Within DFT (r2SCAN), the copper chromium tantalum sulfide Cu2Cr3TaS8 (Pmna) is found to have a volume of 17.5 A^3/atom.

intermetallic Sc2Cu3Ga (R-3m) was studied in DFT (r2SCAN), where its volume equals 15.3 A^3/atom.

the tantalum indium boride Ta2InB (P6_3/mmc) was studied in DFT (r2SCAN), where its volume equals 16.2 A^3/atom.

Within DFT (r2SCAN), intermetallic ZrNi12In3 (P4/mmm) is found to have a volume of 12.7 A^3/atom.

Within DFT (r2SCAN), As4Ni2Pd2Ti2Zr (Pm) is found to have a volume of 16.2 A^3/atom.

Within r²SCAN+rVV10, Cs6SF4 (Cmcm) is found to have a volume of 29.9 A^3/atom.

NiP2Si3 (P1) was studied in DFT (r2SCAN), where its volume equals 15.7 A^3/atom.

γ′-Fe3NPt was studied in DFT (r2SCAN), where its volume equals 11.4 A^3/atom.

Within DFT (r2SCAN), intermetallic BaLa2In3 (P4/mmm) is found to have a volume of 33.4 A^3/atom.

Within DFT (r2SCAN), Y5Ir2Sb (I4/mcm) is found to have a volume of 25.4 A^3/atom.

intermetallic Ca2ZnGa6 (C2/m) was studied in DFT (r2SCAN), where its volume equals 19.6 A^3/atom.

Within r²SCAN+rVV10, Br8H2KPu (P-1) is found to have a volume of 31.2 A^3/atom.

Within DFT (r2SCAN), NbP2S8 (P-4n2) is found to have a volume of 25.4 A^3/atom. In the lab, it shows a volume of 23.78 Å³/atom (diffraction).

intermetallic Y4RhIn3 (P4/mmm) was studied in DFT (r2SCAN), where its volume equals 24.9 A^3/atom.

Within DFT (r2SCAN), intermetallic Mg2ZrZn (P4mm) is found to have a volume of 20.1 A^3/atom.

Within r²SCAN+rVV10, the barium magnesium phosphide Ba3Mg2P4 (C2/m) is found to have a volume of 27.2 A^3/atom.

the lanthanum nickel boride LaNi12B6 (Cmc2_1) was studied in DFT (r2SCAN), where its volume equals 10.2 A^3/atom. In the lab, it shows a volume of 10.37 Å³/atom (diffraction).

Within DFT (r2SCAN), the erbium iron germanide ErFe6Ge6 (P6/mmm) is found to have a volume of 14.2 A^3/atom.

AuGeRbSe3 (C2/m) was studied in r²SCAN+rVV10, where its volume equals 30.4 A^3/atom.

Within DFT (r2SCAN), BaMoO6Se (P2_1/c) is found to have a volume of 14.9 A^3/atom.

Within DFT (r2SCAN), intermetallic TaRu5 (Cmmm) is found to have a volume of 14.3 A^3/atom.

Within r²SCAN+rVV10, the potassium neptunium plutonium sulfide K2Np2PuS6 (C2/m) is found to have a volume of 28.7 A^3/atom.

Within r²SCAN+rVV10, Sr4AsBr5 (C2/m) is found to have a volume of 35.4 A^3/atom.

C10H18AuClCuN4O4 (C2221) was studied in r²SCAN+rVV10, where its volume equals 9.9 A^3/atom.

Within r²SCAN+rVV10, the silver gold bromide AgAuBr4 (C2/c) is found to have a volume of 27.5 A^3/atom.

Ag3PoF7 (Cm) was studied in DFT (r2SCAN), where its volume equals 15.4 A^3/atom.

Within DFT (r2SCAN), LiNb4O6 (Pmmm) is found to have a volume of 12.8 A^3/atom.

intermetallic Rh2Pd3Pt2 (P-1) was studied in DFT (r2SCAN), where its volume equals 14.8 A^3/atom.

Within r²SCAN+rVV10, PdGa2I4Br2Cl2 (C2/m) is found to have a volume of 33.6 A^3/atom.

Within DFT (r2SCAN), intermetallic Sr6Rh2Sn (Immm) is found to have a volume of 33.8 A^3/atom.

Within DFT (r2SCAN), the lead ruthenium fluoride Pb2RuF8 (C2/m) is found to have a volume of 16.2 A^3/atom.

intermetallic Sr2Ag2In3 (C2/m) was studied in DFT (r2SCAN), where its volume equals 27.0 A^3/atom.